Computed values

Task: estimate the r2SCAN result for hcp copper [P63/mmc, no. 194].
Answer: density of electronic states g(E) within roughly 0.2 eV on either side of the Fermi level 0.312 states/eV per atom, mean magnitude of the group velocity on the Fermi surface 9.974 10⁵ m/s, orientationally averaged unscreened plasma frequency 8.940 eV, intraband plasma frequency ω_p (E ∥ ab) 8.853 eV, c-axis unscreened plasma energy 9.111 eV and orientationally averaged ρλ figure of merit 6.652 10⁻¹⁶ Ω m²
Experiment gives Cu (Fm-3m) a plasma energy of 8.7 eV (Drude fit with constant interband permittivity) and a plasma energy of 9.04 eV (unscreened Drude value). Experiment gives Cu (phase not stated) a plasma energy of 8.8 eV (Drude model parameter).

Task: estimate the optB88-vdW result for Ag4Au4Ge [I4/mmm, no. 139] (remark: doubtful).
Answer: density of electronic states g(E) within roughly 0.2 eV on either side of the Fermi level 0.264 states/eV per atom

Q: What does r²SCAN+rVV10 give for Pt3Cd [P4/mmm, no. 123]?
A: The density of electronic states g(E) within roughly 0.2 eV on either side of the Fermi level is 1.056 states/eV per atom and the mean magnitude of the group velocity on the Fermi surface is 3.750 10⁵ m/s.

Task: estimate the PBEsol result for Hf2Mo [P4/mmm, no. 123].
Answer: density of electronic states g(E) within roughly 0.2 eV on either side of the Fermi level 1.478 states/eV per atom, orientationally averaged unscreened plasma frequency 5.047 eV, intraband plasma frequency ω_p (E ∥ ab) 5.625 eV, c-axis unscreened plasma energy 3.625 eV, orientationally averaged ρλ figure of merit 7.475 10⁻¹⁶ Ω m² and basal-plane resistivity scaling figure of merit (ρ_0λ) 5.906 10⁻¹⁶ Ω m²

Q: What does r2SCAN give for Sc2PtAg [P4/mmm, no. 123] (remark: doubtful)?
A: The density of electronic states g(E) within roughly 0.2 eV on either side of the Fermi level is 0.624 states/eV per atom and the mean magnitude of the group velocity on the Fermi surface is 5.720 10⁵ m/s.

Task: estimate the BLYP result for Nb6WAl [Cmmm, no. 65].
Answer: density of electronic states g(E) within roughly 0.2 eV on either side of the Fermi level 0.784 states/eV per atom

Task: estimate the LDA (VWN) result for A15 Mo3Sn [Pm-3n, no. 223].
Answer: density of electronic states g(E) within roughly 0.2 eV on either side of the Fermi level 0.611 states/eV per atom

Q: What does BEEF-vdW give for Zr2S3Te [P3m1, no. 156] (on the lattice of Sn2S3Te) (remark: doubtful: it relaxed to a cell whose proportions differ from the given one's by over 8%)?
A: The density of electronic states g(E) within roughly 0.2 eV on either side of the Fermi level is 0.281 states/eV per atom.

Task: estimate the HSE06+D3(BJ) result for CuZnI3Br [P1, no. 1].
Answer: density of electronic states g(E) within roughly 0.2 eV on either side of the Fermi level 0.402 states/eV per atom

Q: What does LDA give for Sc2PBi [P63/mmc, no. 194] (at 1.5 GPa)?
A: The density of electronic states g(E) within roughly 0.2 eV on either side of the Fermi level is 0.542 states/eV per atom.

Q: What does LDA give for fcc Ir [Fm-3m] (+1.6% biaxial strain in the (111) plane, other dimensions held)?
A: The density of electronic states g(E) within roughly 0.2 eV on either side of the Fermi level is 0.992 states/eV per atom, the mean magnitude of the group velocity on the Fermi surface is 7.412 10⁵ m/s, the orientationally averaged unscreened plasma frequency is 10.33 eV, the intraband plasma frequency ω_p (E ∥ ab) is 10.33 eV, the c-axis unscreened plasma energy is 10.34 eV and the orientationally averaged ρλ figure of merit is 3.769 10⁻¹⁶ Ω m².
Experiment gives Ir (Fm-3m) a product of resistivity and mean free path of 3.8 10⁻¹⁶ Ω m² (film, 295 K, by Fuchs' model, Fuchs-Sondheimer fit of resistivity against thickness).

Task: estimate the r2SCAN result for Cu3P2 [P-4m2].
Answer: density of electronic states g(E) within roughly 0.2 eV on either side of the Fermi level 0.388 states/eV per atom, orientationally averaged unscreened plasma frequency 7.047 eV, intraband plasma frequency ω_p (E ∥ ab) 7.870 eV, c-axis unscreened plasma energy 5.011 eV, orientationally averaged ρλ figure of merit 8.394 10⁻¹⁶ Ω m² and basal-plane resistivity scaling figure of merit (ρ_0λ) 6.876 10⁻¹⁶ Ω m²

Task: estimate the LDA result for Zr2TiAu [P4/mmm, no. 123] (on the lattice of Zr2TiCu).
Answer: density of electronic states g(E) within roughly 0.2 eV on either side of the Fermi level 0.709 states/eV per atom

Q: What does r2SCAN give for Zr2NbRuN4 [Pmm2, no. 25]?
A: The density of electronic states g(E) within roughly 0.2 eV on either side of the Fermi level is 0.586 states/eV per atom.

Task: estimate the SCAN result for NiBi2 [C2/m, no. 12].
Answer: density of electronic states g(E) within roughly 0.2 eV on either side of the Fermi level 0.460 states/eV per atom

Task: estimate the LDA result for ReInAl2 [I4/mmm, no. 139].
Answer: density of electronic states g(E) within roughly 0.2 eV on either side of the Fermi level 0.469 states/eV per atom and mean magnitude of the group velocity on the Fermi surface 3.723 10⁵ m/s

Task: estimate the HISS result for Hf2ZrGa3 [Cmmm, no. 65] (+0.75% biaxial strain in the (001) plane).
Answer: density of electronic states g(E) within roughly 0.2 eV on either side of the Fermi level 0.492 states/eV per atom, energy relative to the unstrained structure 1.550 meV atom⁻¹ and ⟨σ_∥⟩ (tension positive) 1.609 GPa

Q: What does WC give for Pb2CGe [Fmm2, no. 42]?
A: The density of electronic states g(E) within roughly 0.2 eV on either side of the Fermi level is 0.343 states/eV per atom and the mean magnitude of the group velocity on the Fermi surface is 7.204 10⁵ m/s.

Q: What does r2SCAN give for RhPdZnGa [P4mm, no. 99]?
A: The density of electronic states g(E) within roughly 0.2 eV on either side of the Fermi level is 0.311 states/eV per atom, the mean magnitude of the group velocity on the Fermi surface is 6.138 10⁵ m/s, the orientationally averaged unscreened plasma frequency is 5.475 eV, the intraband plasma frequency ω_p (E ∥ ab) is 5.813 eV, the orientationally averaged ρλ figure of merit is 13.45 10⁻¹⁶ Ω m² and the basal-plane resistivity scaling figure of merit (ρ_0λ) is 11.52 10⁻¹⁶ Ω m².

Task: estimate the r2SCAN result for NbN [R3m].
Answer: density of electronic states g(E) within roughly 0.2 eV on either side of the Fermi level 0.409 states/eV per atom, mean magnitude of the group velocity on the Fermi surface 3.471 10⁵ m/s, orientationally averaged unscreened plasma frequency 3.785 eV, intraband plasma frequency ω_p (E ∥ ab) 4.334 eV, c-axis unscreened plasma energy 2.329 eV and orientationally averaged ρλ figure of merit 15.83 10⁻¹⁶ Ω m²
Experimentally, NbN (Fm-3m) has a plasma energy of 9.15 eV (film, Drude-Lorentz fit to a published dielectric function), a plasma energy of 7.17 eV (film, 295 K, Drude-Lorentz fit to published optical spectra) and a plasma energy of 10.6 eV (film, ellipsometry).

Task: estimate the LAK result for Pd2AuIn [P4/mmm, no. 123].
Answer: density of electronic states g(E) within roughly 0.2 eV on either side of the Fermi level 0.174 states/eV per atom

Task: estimate the HSE06 result for YCo2P2 [I4/mmm, no. 139] (-2.4% biaxial strain in the (100) plane).
Answer: density of electronic states g(E) within roughly 0.2 eV on either side of the Fermi level 0.201 states/eV per atom, electron spin polarization in an energy window around E_F 13.71 %, highest spin magnetic moment among all atomic sites 1.016 μB, energy relative to the unstrained structure 19.51 meV atom⁻¹ and ⟨σ_∥⟩ (tension positive) -9.995 GPa

Task: estimate the WC result for La2LuO3 [P-3m1, no. 164].
Answer: density of electronic states g(E) within roughly 0.2 eV on either side of the Fermi level 0.457 states/eV per atom

Q: What does optB88-vdW give for TaPd5 [Cmmm, no. 65] (+0.8% biaxial strain in the (010) plane)?
A: The density of electronic states g(E) within roughly 0.2 eV on either side of the Fermi level is 0.526 states/eV per atom.